Computed values

| Compound | Symmetry | Case | measured | Theory | Remark | Result |
|---|---|---|---|---|---|---|
| TaW | Cmmm | - | - | r2SCAN+rVV10 | - | volume 16.7 Å³ per atom |
| monoclinic CoNi₃Si₄ | #6 | - | - | GFN1-xTB (tight binding) | doubtful: it relaxed to a cell whose proportions differ from the given one's by over 8% | volume 13.3 Å³ per atom |
| orthorhombic SbVCl₄I₄ | #47 | sheared by +4.5% between the [100] and [001] axes | - | PBE+D3(BJ) | - | density of states within about 0.2 eV of the Fermi level 0.385 states/eV per atom; spin polarisation near the Fermi level 34.30 %; largest spin moment on one atom 1.048 μB; energy relative to the unstrained cell 2.219 meV/atom; shear stress 0.528 GPa |
| L12 Fe₃Pt | #221 | (001) plane strained biaxially by -1.2% | unstrained Fe3Pt (Pm-3m): ordered moment = 2.7 μB (for Fe) | DFT-PBE | - | density of states within about 0.2 eV of the Fermi level 1.122 states/eV per atom; mean Fermi velocity 3.162 10⁵ m/s; spin polarisation near the Fermi level -44.26 %; largest spin moment on one atom 2.669 μB |
| orthorhombic Ba₃Ti₂SnO₉ | #65 | P = 2.5 GPa | - | DFT-r2SCAN | - | longest distance from Ba to its first shell of neighbours 2.889 Å; change in volume -1.399 % |
| trigonal Ba₃ZrPb₂O₉ | #164 | - | - | DFT-PBEsol | - | shear modulus (Hill average) 75.50 GPa; Young's modulus (Hill average) 190.7 GPa; elastic constant C11 231.3 GPa; elastic constant C12 81.46 GPa; elastic constant C13 89.10 GPa |
| Cd4Te3Se | P-43m | - | - | PET-OMAD-S (machine-learned potential) | - | formation energy -0.42 eV per atom |
| monoclinic CuGaSSe | #9 | P = 4 GPa | CuGaSSe (I-42d) at ambient pressure: optical gap = 1.92 eV (absorption) | DFT-PBE | - | calculated smallest direct gap 0.786 eV |
| orthorhombic RuFe₄ | #69 | sheared by +5.4% between the [001] and [100] axes | - | MACE-MPA-0 (machine-learned potential) | - | energy relative to the unstrained cell 15.39 meV/atom; shear stress 7.290 GPa |
| Ge3Si5 | Pm | - | - | DFT-PBE | - | volume 21.5 Å³ per atom |
| pyrite-type ZnSe2 | Pa-3 | -1% uniaxial strain along [110] | - | DFT-PBEsol | doubtful: the k-points may have missed a band edge, or a crossing of bands | electron effective mass 0.39 electron masses |
| tetragonal Er₄MnSb₂ | #87 | - | - | DFT-PBE | - | formation energy -0.53 eV per atom |
| monoclinic ScAl₃O₆ | #8 | - | - | DFT-PBE | - | hole mass (harmonic mean over directions) 3.947 m_e |
| rhombohedral NaY₂FeO₆ | #148 | uniaxial strain ε = +3% along [0001] | - | PBEsol+U | doubtful | electron effective mass 2.19 electron masses |
| TaMo₃Se₈ | - | ultrathin sheet | - | r2SCAN+rVV10 | - | calculated band gap 0.00 eV |
| rhombohedral In₂GaAlO₆ | #146 | - | - | DFT (LDA) | - | formation energy -2.34 eV per atom |
| SnGeSiS6 | Cc | -3% biaxial strain in the (001) plane, other dimensions held | - | PET-OMat-S (machine-learned potential) | - | energy relative to the unstrained cell 7.596 meV/atom; mean in-plane stress, positive in tension -1.614 GPa |
| trigonal In₂AlSbAs₂ | #156 | (0001) plane strained biaxially by -1.6% | - | DFT-PBEsol | - | energy relative to the unstrained cell 5.181 meV/atom; mean in-plane stress, positive in tension -1.855 GPa |
| HfTiGe2Si2 | C2 | +1.2% biaxial strain in the (001) plane | - | DFT-PBEsol | - | density of states within about 0.2 eV of the Fermi level 0.342 states/eV per atom; energy relative to the unstrained cell 3.952 meV/atom; mean in-plane stress, positive in tension 3.409 GPa |
| orthorhombic Pb₂BiNbO₆ | #38 | [001] axis strained by +2%, remaining dimensions unchanged | - | DFT-PBE | doubtful: the k-points may have missed a band edge, or a crossing of bands | electron effective mass 0.60 electron masses |
| monoclinic WReS₃Te | #11 | - | - | DFT-r2SCAN | - | density of states within about 0.4 eV of the Fermi level 0.359 states/eV per atom |
| baddeleyite-type HfO₂ | - | - | band gap = 6.0 eV (monoclinic, approximate) | DFT (LDA) | - | calculated band gap 3.93 eV |
| tetragonal B₂S₂Te | #109 | P = 4.5 GPa | - | DFT-PBEsol | doubtful | electron effective mass 0.89 electron masses |
| trigonal ordered Ga₀.₂₅Al₀.₇₅N | #156 | (0001) plane strained biaxially by +1.5% | Ga0.25Al0.75N (alloy, wurtzite, P63mc): band gap = 5.25 eV (film, 300 K, deep-UV photoluminescence) | GW (G0W0@PBE) | - | calculated band gap 4.70 eV |